DFT results

Q: What does SevenNet-0 (machine-learned potential) give for Sc₃Hf₂Ti₃N₈ [C2/m]?
A: The v_t (polycrystal) is 3.992 km/s and the Debye temperature from elastic wave velocities is 599.6 K.

Task: estimate the r²SCAN+D3(BJ) result for Ga₂AlInTeSeS₂ [Cm].
Answer: conduction-band effective mass 0.19 m0

Task: estimate the DFT (r2SCAN) result for Pd3In [Pm-3m].
Answer: density of states within about 0.4 eV of the Fermi energy 0.728 states/eV per atom, shear modulus (VRH average) 40.38 GPa, Hill-averaged Young's modulus 111.8 GPa, elastic tensor component C11 185.3 GPa, elastic tensor component C12 149.9 GPa and elastic tensor component C44 69.37 GPa

Task: estimate the PET-MAD-S 1.6 (machine-learned potential) result for a neutral W-on-Ti antisite (next to 8 Ti and 6 W) in Ti3W5 [C2/m] (24-atom cell, W-rich).
Answer: defect formation energy -0.40 eV

Q: What does DFT-PBEsol give for the (100) surface plane of Pd₃Se [Cmcm] (slab thickness = 7.7 Å)?
A: The electron work function is 4.39 eV.

Q: What does hybrid DFT (HSE06) give for the neutral point defect Nᵢ in Sr₃PtSn₃ [P-1] (periodic cell with 28 atoms)?
A: The density of states within about 0.4 eV of the Fermi energy is 0.342 states/eV per atom.

Q: What does DFT (r2SCAN) give for the (100) surface of CsRbPdSe2 [Imm2] (11.5 Å film)?
A: The surface energy γ is 0.64 J/m^2.

Task: estimate the hybrid DFT (HSE06) result for the point defect Pt(Au) (site 1 of 3) in AuSnSb [R3] (site fraction 1/12).
Answer: ΔE_sub -1.08 eV

Q: What does BEEF-vdW give for a neutral Pd vacancy in ScPdCu [Cmcm] (36-atom cell)?
A: The density of states within about 0.4 eV of the Fermi energy is 0.696 states/eV per atom.

Task: estimate the TASK result for SrCaZn₂Si₂ [P-3m1].
Answer: density of states within about 0.4 eV of the Fermi energy 0.167 states/eV per atom

Task: estimate the SCAN result for Ba₄Si₂Te₅S₃ [P1].
Answer: conduction-band effective mass 0.65 m0

Task: estimate the r²SCAN+rVV10 result for CuSnSb [P3m1].
Answer: density of states within about 0.4 eV of the Fermi energy 0.398 states/eV per atom, elastic tensor component C11 57.91 GPa and elastic tensor component C33 68.23 GPa

Task: estimate the r²SCAN+SOC result for CaPtSi [Pnma].
Answer: density of states within about 0.4 eV of the Fermi energy 0.410 states/eV per atom

Task: estimate the DFT (LDA) result for the (100) surface plane of B₅N₄P [I-4] (slab thickness = 6.0 Å).
Answer: electron affinity 4.44 eV

Q: What does hybrid DFT (HSE06) give for the (10-10) surface plane of CoPtCu₄ [P-3m1] (slab thickness = 6.7 Å)?
A: The density of states within about 0.2 eV of the Fermi energy is 0.270 states/eV per atom, the spin polarisation of the electronic states near the Fermi level is -1.46 % and the largest atomic spin magnetic moment is 2.122 μ_B.

Task: estimate the PBEsol+D3(BJ) result for a neutral As interstitial in Ga8AsSb7 [Amm2] (32-atom cell) (remark: doubtful: the moment doesn't fit the electron count, so bands are partly filled on this k-mesh).
Answer: calculated E_LUMO − E_HOMO 0.000 eV

Task: estimate the HSE06+D3(BJ) result for the neutral point defect V(In) (site 2 of 7) in In₇GaTe₃Se₅ [P3m1] (periodic cell with 48 atoms).
Answer: calculated E_LUMO − E_HOMO 0.000 eV

Task: estimate the DFT-PBEsol result for the (11-20) surface plane of CsSnSbBr₆ [P312] (slab thickness = 11.2 Å).
Answer: average nearest-neighbor distance 2.778 angstrom, z_max − z_min of the slab's atomic positions 9.942 angstrom and minimum nearest-neighbour distance 2.584 angstrom

Measurements on SrZrO3 (Pnma) find a volume of 13.79 Å³/atom (diffraction).
Task: estimate the DFT-PBEsol result for tetragonal strontium zirconate [I4/mcm].
Answer: volume 13.7 Å3/atom

Q: What does HSEsol give for the (100) surface of YbRu2Si2 [I4/mmm] (4.1 Å film) (remark: doubtful: it includes the strain energy of another functional's geometry)?
A: The surface energy γ is 2.34 J/m^2.

Q: What does HISS+SOC give for the (110) surface plane of RuIrCuAl [P4mm] (slab thickness = 4.0 Å)?
A: The density of states within about 0.2 eV of the Fermi energy is 0.385 states/eV per atom.

Task: estimate the MACE-MPA-0+D3(BJ) (machine-learned potential) result for the point defect Ru(Ir) in Cs₃IrO₄ [I4/mmm] (site fraction 1/4).
Answer: ΔE_sub -0.14 eV

Task: estimate the r²SCAN+D3(BJ)-ATM result for a 2D sheet of In₂Te₅ (diindium pentatelluride) [C2/m] (3L).
Answer: electron affinity 4.05 eV

Q: What does hybrid DFT (HSE06) give for half-Heusler LiGaSi (remark: doubtful: it includes the strain energy of another functional's geometry)?
A: The formation energy is -0.19 eV per atom.

Task: estimate the DFT (r2SCAN) result for the point defect Ta(Pb) in rock-salt lead telluride (site fraction 1/16) (remark: doubtful).
Answer: ΔE_sub 2.98 eV

Q: What does hybrid DFT (HSE06) give for the point defect Pd(Cu) (site 3 of 3) in Sr₂Cu₄Ga₃Sn [P-4m2] (25% Pd-doped)?
A: The density of states within about 0.4 eV of the Fermi energy is 0.372 states/eV per atom.

Q: What does hybrid DFT (HSE06) give for CsLiTiF6 [P312]?
A: The formation energy is -3.42 eV per atom.

Task: estimate the DFT-PBEsol result for a neutral Al vacancy in NbAuAl2 [P4/mmm] (32-atom cell).
Answer: density of states within about 0.4 eV of the Fermi energy 0.427 states/eV per atom

Q: What does hybrid DFT (HSE06) give for the (11-20) surface plane of La₂Pt₃PdSn₂ [P3m1] (slab thickness = 11.5 Å) (remark: doubtful: it includes the strain energy of another functional's geometry)?
A: The surface energy γ is 1.14 J/m^2.

Task: estimate the DFT (r2SCAN) result for the point defect As(S) in a sheet of Hf₂SSe₃ (25% As-doped).
Answer: calculated largest gap near E_F 0.892 eV and calculated E_LUMO − E_HOMO 0.000 eV

Task: estimate the DFT (r2SCAN) result for GeSb₂Se₂Te₂ [R-3m].
Answer: calculated E_g 0.00 eV

Task: estimate the rev-vdW-DF2 result for a neutral S vacancy (site 3 of 7) in W3SnS7Se [P3m1] (36-atom cell) (remark: doubtful: the cells may differ in a second way, such as a distortion that only some of them made, so their differences needn't come from the stated change).
Answer: density of states within about 0.4 eV of the Fermi energy 0.044 states/eV per atom